First-principles data

- NaBiSe$_2$ in R-3m, no. 166: DFT (PBEsol) calculated direct band gap 1.217 eV
- Zr$_3$P$_2$O$_3$ in Cmcm, no. 63: vdW-DF3-opt2 calculated direct band gap 0.596 eV
- RbY$_2$AgS$_4$ in P-6m2, no. 187: rSCAN calculated direct band gap 2.792 eV
- CdAlGaSe$_3$Te in P1, no. 1, +3% biaxial strain in the (100) plane, other dimensions held: SOGGA11-X calculated direct band gap 3.945 eV
- Bi2SiO5 in Cmc21, +3.6% shear strain between [001] and [010]: DD-RSH-CAM+SOC calculated direct band gap 4.668 eV
- CsLi$_2$VO$_4$ in I-42m, no. 121: HSE12+SOC calculated direct band gap 5.733 eV
- Ga$_2$BP$_3$ in Cmc2$_1$, no. 36, +1.5% uniaxial strain along [010]: rev-vdW-DF2 calculated direct band gap 1.290 eV
- AgPb$_2$Br$_5$ in C2/c, no. 15: TASK calculated direct band gap 3.123 eV
- CsCdP in P-6m2: WC calculated direct band gap 0.378 eV
- ordered SnPbSTe$_{0.5}$Se$_{0.5}$ in Pm, no. 6, -1.2% uniaxial strain along [100]: GW (G₀W₀@PBEsol) calculated direct band gap 1.212 eV
- ordered Si$_{0.5}$Ge$_{0.125}$Sn$_{0.375}$ in Pmm2, no. 25: DFT (r2SCAN) (remark: doubtful: the gap is so narrow that the bands may be crossed or inverted) calculated direct band gap 0.201 eV
- K$_5$AuCl$_4$ in C2/m, no. 12: r2SCAN+SOC calculated direct band gap 3.615 eV
- silicon ditelluride in Ibam, no. 72: DD-PBE0 calculated direct band gap 1.368 eV
- RuBiSe in P2$_1$/c, no. 14: PBE0 calculated direct band gap 1.560 eV
- zinc monoxide in R3m, no. 160: TASK calculated direct band gap 2.063 eV [measured: ZnO (P63mc): band gap = 3.2 eV (300 K)]
- ordered Sc$_{0.5}$Ga$_{0.5}$N in C2/m, no. 12: hybrid DFT (HSE06) calculated direct band gap 2.585 eV
- MgCd2HgS4 in P3m1: hybrid DFT (HSE06) calculated direct band gap 1.764 eV
- RbBrF in I4/mmm, no. 139: DSH calculated direct band gap 6.006 eV
- ordered Hg$_{0.2}$Zn$_{0.8}$Se$_{0.2}$Te$_{0.8}$ in Cm, no. 8, +0.75% biaxial strain in the (001) plane: DFT (PBEsol) calculated direct band gap 0.461 eV
- ZnGeAs2 in I-42d, on the lattice of ZnGeP2: WC calculated direct band gap 0.820 eV [measured: unstrained ZnGeAs2 (I-42d): band gap = 1.15 eV]
- cadmium thioindate in I-42m, no. 121, on the lattice of CdIn2Se4: r2SCAN+SOC calculated direct band gap 1.569 eV [measured: unstrained CdIn2S4 (spinel, Fd-3m): smallest direct gap = 2.62 eV (300 K, allowed transition, optical)]
- K$_2$CdSnS$_4$ in I-42m, no. 121, at 1.5 GPa: hybrid DFT (HSE06) calculated direct band gap 3.309 eV
- orthorhombic barium silicide in Pnma, no. 62, -2% uniaxial strain along [010]: DFT (LDA) calculated direct band gap 0.864 eV [measured: BaSi2 (Pnma): smallest direct gap = 1.39 eV (film, 500 nm, 295 K, direct absorption edge from photocurrent spectrum)]
- LiCuAl2S4 in I-4: evGW@r2SCAN calculated direct band gap 3.959 eV
- zinc silicon nitride in I-42d, no. 122, -1% biaxial strain in the (001) plane: AK13 calculated direct band gap 4.227 eV
- Ga$_3$BP$_4$ in R3m, no. 160: DFT (r2SCAN) calculated direct band gap 1.022 eV
- calcium pyrovanadate in P-1, no. 2: hybrid DFT (HSE06) calculated direct band gap 4.593 eV [measured: band gap = 2.67 eV (powder, UV-visible absorption edge)]
- ThHfBr8 in I-4m2, lattice parameters set to HfThCl8 values: DFT (PBEsol) calculated direct band gap 2.443 eV
- LiTiNO in P-6m2, no. 187: DD-RSH-CAM calculated direct band gap 2.113 eV
- CsYSSe in R3m, no. 160, on the lattice of CsScSSe: hybrid DFT (HSE06) calculated direct band gap 3.252 eV
- ZnMoN$_2$ in P6$_3$/mmc, no. 194, +0.75% biaxial strain in the (10-10) plane: hybrid DFT (HSE06) calculated direct band gap 2.305 eV, ΔE vs. the undeformed cell 1.879 meV atom⁻¹, ⟨σ$_∥$⟩ (tension positive) 4.126 GPa
- hexagonal diamond elemental silicon in P6$_3$/mmc, no. 194, +2% biaxial strain in the (11-20) plane: QSGW calculated direct band gap 1.720 eV [measured: unstrained Si (Fd-3m): smallest direct gap = 3.4 eV (298 K, at Γ)]